PBEsol+D3(BJ) predicts that a (100) slab of B3N2P (I-4m2, #119) (4.2 Å film) (remark: doubtful: it includes the strain energy of another functional's geometry) has a surface energy of 2.2 J/m².

r2SCAN+SOC predicts that NbTa2P3 (R32, #155) has a density of states within about 0.2 eV of the Fermi level of 0.145 states/eV per atom.

DFT-LDA predicts that Zn substituting for Cu in CuAlTe2 (I-42d) (1 in 8) (remark: doubtful: it includes the strain energy of another functional's geometry) has a substitution energy of 1.0 eV.

r2SCAN meta-GGA predicts that a sheet of Ge2Si3C5 (Imm2, #44) (2 layers) has a density of states within about 0.2 eV of the Fermi level of 0.133 states/eV per atom.

r2SCAN meta-GGA predicts that Ba2CdP2 (Cmc21) has an electron effective mass of 0.23 electron masses.

MACE-MPA-0 (machine-learned potential) predicts that a Pb dopant on a Sb site (Pb_Sb) in SnSbAs2 (R3m, #160) (1 in 7) (remark: doubtful: it includes the strain energy of another functional's geometry) has a substitution energy of 0.1 eV.

r2SCAN meta-GGA gives Cu substituting for Ni (site 2 of 2) in Pt5Ni3 (P4/mmm) (8.33% Cu) a density of states within about 0.4 eV of the Fermi level of 0.906 states/eV per atom, a spin polarisation near the Fermi level of -43.78 %, a net spin moment of the cell of 16.43 μB and a largest spin moment on one atom of 1.064 μB.

DFT (PBEsol) predicts that a neutral Pd vacancy defect (Vac_Pd) (site 3 of 3) in Sn2CuPd5 (Pbam, #55) (32-atom cell, from the pure elements) has a formation energy of 1.5 eV.

evGW@r2SCAN gives chalcopyrite MgSiP2 (I-42d) a calculated widest gap near the Fermi level of 2.069 eV and a calculated gap between filled and empty levels of 2.069 eV. When it is measured, the band gap is 2.2 eV.

r2SCAN meta-GGA predicts that Ba6MgPbO2 (Fm-3m) has a formation energy of -1.3 eV per atom.

HSE06+D3 gives a sheet of CaO4Cl2 (Ccce) (2 layers) a calculated smallest direct gap of 4.768 eV.

r2SCAN+D3(BJ)-ATM predicts that neutral O in an interstitial position (O_i) in HgScCsF6 (P312, #149) (27-atom cell, from the pure elements) has a formation energy of 2.2 eV.